Measurements on ZnSiP2 (I-42d) find a formation enthalpy of -123.9 kJ/mol. According to OFR2, chalcopyrite zinc silicon phosphide (I-42d) has a formation energy of -0.35 eV/atom.
Measurements on CuGaTe2 (I-42d) find a formation enthalpy of -0.4358 eV/atom. At the r2SCAN+rVV10, corrected for spin-orbit coupling level, chalcopyrite CuGaTe2 (I-42d) shows a formation energy of -0.31 eV/atom.
At the LAK level, SrAuSi₃ (I4mm) shows a formation energy of -0.20 eV/atom.
At the r²SCAN level, mixed-valence perovskite CsAuI₃ shows a formation energy of -0.83 eV/atom.
According to r2SCAN-L, TlTaS₃ (Pnma) has a formation energy of -0.96 eV/atom.
According to r2SCAN+rVV10, orthorhombic zinc monoarsenide has a formation energy of -0.19 eV/atom.
When Li2O (Fm-3m) is measured, the formation enthalpy is -142.4 kcal/mol, or -2.058 eV/atom (fluorite type, 298 K). According to HSE, Li2O (Fm-3m) has a formation energy of -1.89 eV/atom.
As measured, CoO (Fm-3m) has a formation enthalpy of -238.9 kJ/mol (cubic, 298 K). At the rVV10 level, rock-salt CoO (Fm-3m) shows a formation energy of -0.78 eV/atom.
In the lab, ScAl2 (Fd-3m) shows a formation enthalpy of -141.6 kJ/mol (reaction calorimetry). At the r2SCANh level, C15 ScAl₂ shows a formation energy of -0.54 eV/atom.
Experimentally, UN (Fm-3m) has a formation enthalpy of -294.8 kJ/mol, or -1.528 eV/atom (NaCl type, 298 K). According to r2SCAN0, uranium nitride (Fm-3m) has a formation energy of -2.02 eV/atom.
According to B3LYP, YCo₃B₂ (P6/mmm) has a formation energy of -0.29 eV/atom.
According to r2SCAN0, tetragonal lithium lutetium fluoride has a formation energy of -4.12 eV/atom.
According to rev-vdW-DF2, SmBiW₂O₉ (Pnma) has a formation energy of -2.45 eV/atom.
Measurements on LiCl (Fm-3m) find a formation enthalpy of -408.8 kJ/mol (cubic, 298 K). According to revPBE, rock-salt lithium chloride (Fm-3m) has a formation energy of -1.76 eV/atom.
According to optB88-vdW, NaGe₃P₃ (Pmc2₁) has a formation energy of -0.20 eV/atom.
Experiment gives HfRu (Pm-3m) a formation enthalpy of -184 kJ/mol (by calorimetry). According to HSE, B2 HfRu has a formation energy of -1.02 eV/atom.
Experimentally, NbBr5 (phase not stated) has a formation enthalpy of -131.53 kcal/mol (298 K). According to HSE06+D3, niobium pentabromide (P-1) has a formation energy of -0.90 eV/atom.
In the lab, ZrN (Fm-3m) shows a formation enthalpy of -87 kcal/mol, or -1.89 eV/atom (298 K). At the revPBE level, rock-salt ZrN (Fm-3m) shows a formation energy of -1.57 eV/atom.
Experimentally, PbF2 (Fm-3m) has a formation enthalpy of -161.6 kcal/mol (β, 298 K). At the revPBE+D3 level, beta-lead fluoride shows a formation energy of -2.32 eV/atom.
Experiment gives BaH2 (Pnma) a formation enthalpy of -40.96 kcal/mol (298 K). At the vdW-DF-cx level, cotunnite-type barium hydride shows a formation energy of -0.59 eV/atom.
As measured, BaSe (Fm-3m) has a formation enthalpy of -89 kcal/mol, or -1.93 eV/atom (298.15 K). At the SCAN level, rock-salt barium selenide (Fm-3m) shows a formation energy of -2.35 eV/atom.
According to revPBE, manganese metagermanate (Pbca) has a formation energy of -1.43 eV/atom.
At the RPBE level, GaMo4S8 (F-43m) shows a formation energy of -0.69 eV/atom.
Experimentally, CeB6 (Pm-3m) has a formation enthalpy of -351.6 kJ/mol (298 K). At the SCAN level, cerium hexaboride (Pm-3m) shows a formation energy of -0.56 eV/atom.